orthorhombic Cu2CoGe (copper cobalt germanide) (space group Pmmn); DFT (r2SCAN); calculated E_gap 0.00 eV
orthorhombic CsMoS2Se2Ta (space group Pmm2), neutral Se vacancy (V_Se), under selenium-rich conditions; r²SCAN+rVV10; ΔEf 3.02 eV
cubic Na2HgTe (sodium mercury telluride) (space group Fm-3m), (110) slab; r²SCAN+rVV10; surface energy γ 0.37 J/m2
alpha-BLi3N2; DD-RSH-CAM; calculated E_gap 5.94 eV
rhombohedral CsDySSe (space group R3m); hybrid DFT (HSE06) (remark: 4f levels left out); calculated direct gap Eg^dir 3.43 eV; calculated band-gap energy (incl. SOC) 2.54 eV
tetragonal Sr2MnTiO6 (strontium manganese titanium oxide) (space group P4/mbm); DFT (r2SCAN); formation energy from the elements -3.03 eV per atom
Bi2SiO5 (space group Cmc21); an optimally tuned hybrid (PBE-based, with a spin-orbit correction); calculated direct–fundamental bandgap difference (optimally tuned hybrid functional) 0.06 eV
monoclinic Mg4Zn7O11 (magnesium zinc oxide) (space group Cc); hybrid DFT (HSE06); calculated E_gap 3.43 eV
cubic C31Si33 (space group P-43m); DFT (r2SCAN); atomic volume 10.6 A^3/atom
Cu3Fe2IrO6 (space group C2/m); DFT (r2SCAN); magnetization M 0.00 μB per atom
hexagonal La5Si4 (lanthanum silicide) (space group P6/mmm), compare: mixture; DFT (LDA); volume in the local-density approximation 25.19 A^3/atom; E_form calculated within the LDA -0.689 eV per atom; largest atomic magnetic moment in the local density approximation 0.00 μB [expt.: La5Si4 (P41212): volume = 27.78 Å³/atom (diffraction)]
NbIrSi (space group F-43m), (110) surface; DFT (r2SCAN); surface energy γ 2.61 J/m2
cubic LaMgCo4 intermetallic (space group F-43m), (311) slab; DFT (r2SCAN); surface energy γ 1.22 J/m2
trigonal C7PbSnTa6Zr3 (space group P3m1), face: (1 0 6); DFT (r2SCAN); proportion of the equilibrium crystal habit covered by {106} faces 29 %
tetragonal Na5S8SbW (space group P-4), element: Na, temperature: 600, vacancies: 2; PET-MAD corrected by r²SCAN, by classical dynamics; log10 Na self-diffusivity (or upper limit) in MD simulations with a DFT-corrected force field at T = 600 K and 2% Na-site vacancy concentration -4.72 cm²/s; log Na-ion conductivity (or upper bound) at 600 K with 2% Na vacancies 0.20 log₁₀ of S/cm; Arrhenius activation energy of sodium diffusivity with 2% of sodium sites unoccupied from MD simulations using a DFT-corrected machine-learning potential 0.12 eV
tetragonal TiTaAl2 intermetallic (space group I4/mmm), (213) slab; DFT (r2SCAN); workfunction 4.10 eV
monoclinic Li2MgSiTe4 (space group Pc); derived from HSE06, and from the study of doping limits (r²SCAN, against HSE06's band edges); separation of the n-type and p-type Fermi-level pinning energies 0.70 eV
tetragonal Ti2W7N10 (titanium tungsten nitride) (space group I4/mmm); DFT (r2SCAN); magnetization M 0.00 μB per atom
NaSrBO3 (space group P21/c); DFT (r2SCAN); modulus of rigidity (G) 40 GPa; elastic modulus 104 GPa
W3SbSe5 (space group Cm); r²SCAN+rVV10; atomic volume 21.2 A^3/atom
orthorhombic KTaSe3 (potassium tantalum selenide) (space group Pnma); DFT (r2SCAN); magnetization M 0.00 μB per atom
tetragonal As5Nb8Si11 (space group P4mm); DFT (r2SCAN); bulk modulus B 165 GPa
tetragonal FeCo4Al3 intermetallic (space group P4/mmm); DFT (r2SCAN); modulus of rigidity (G) 128 GPa; elastic modulus 315 GPa
orthorhombic VPtB3 (vanadium platinum boride) (space group Cmcm), (131) slab; DFT-PBEsol; surface energy γ 1.44 J/m2
orthorhombic PdS2 (space group Pbca); DFT (r2SCAN); density ρ 4.71 g/cm^3; energy relative to competing phases -33 meV/atom; cohesive energy per atom 3.68 eV per atom [expt.: density = 4.71 g/cm³ (orthorhombic)]
orthorhombic Sc3Bi2Se (scandium bismuth selenide) (space group Fddd); DFT (r2SCAN); formation energy from the elements -1.13 eV per atom
orthorhombic O5V2 (space group Pmmn); r²SCAN+U+rVV10; magnetization M 0.00 μB per atom
monoclinic Ca4NiAu7 intermetallic (space group Pm), (10-1) slab, treated as non-magnetic; DFT (r2SCAN); surface energy γ 0.74 J/m2
trigonal Na3C7H2 (space group P321); r²SCAN+rVV10; formation energy from the elements -0.05 eV per atom
orthorhombic CoGe2Ni3Si2 (space group Pmn2_1); DFT (r2SCAN); magnetization M 0.00 μB per atom
cubic CoTe3 (cobalt telluride) (space group Im-3); r²SCAN+rVV10; calculated E_gap 0.00 eV
cubic Gd3GaO (gadolinium gallium oxide) (space group Pm-3m); DFT (r2SCAN); formation energy from the elements -1.48 eV per atom